Task: estimate the PBEsol result for LiLa<sub>4</sub>AuO<sub>8</sub> (Cmmm, orthorhombic) (uniaxial strain ε = +4.5% along [001]).
Answer: a-axis lattice constant 5.670 Å, unit cell dimension b 12.24 Å, unit-cell parameter c 5.972 Å, density ρ 7.112 g/cm^3, average nearest-neighbour interatomic distance 2.238 Å and shortest Au–X distance (X in the first shell) 2.022 Å
As measured, LiLa4AuO8 (Cmmm) has a = 5.762, b = 12.466, c = 5.768 Å (diffraction, on the paper's own axes).

Q: What does r²SCAN give for zirconium orthosilicate (P2<sub>1</sub>, monoclinic)?
A: The calculated bandgap is 5.04 eV.
In experiments on ZrSiO4 (amorphous), the band gap is 6.0 eV.